Simulation summary

Formula	Space group	Case	Theory	Computed band gap [eV]	experiment
Sb4Bi3I3	C2/m	-	AM05	0.00	-
ordered Al0.5Ga0.5P0.75As0.25	Pm	+1.6% uniaxial deformation along [100], cell otherwise fixed	HSE06@PBE	1.85	-
hafnium ditelluride	-	sheet	PBE+SOC	0.00	-
ordered AlP0.5As0.5	R3m	cell parameters taken from Ga2PAs	PBEsol	1.22	-
alpha-Al2S3	P61	+1% biaxial strain in the (0001) plane	HSE06@PBE	4.12	unstrained Al2S3 (P61): band gap 4.1 eV
Cu2OSe	P-4m2	-	PBE+D3(BJ)	0.00	-
LiLaVAs2	Pmmm	+3.6% (100) biaxial strain	LDA	0.00	-
wurtzite cadmium sulfide	P6_3mc	-1.6% (0001) biaxial strain	GW (G₀W₀@PBE)	1.79	unstrained CdS (wurtzite, P63mc): band gap 2.42 eV (at Γ)
ordered In0.25Ga0.25Al0.5N	P-42m	-	PBE+D2	1.80	-
lead bromide	P-3m1	-	PBE0@PBE	3.97	PbBr2 (Pnma): band gap 4.1 eV (8 K, two-photon excitation spectroscopy)
Fe5Pt3	Im-3m	-	PBE	0.00	-
WSeTe	P-3m1	P-3m1 order with 0% unlike pairs	r2SCAN	0.61	-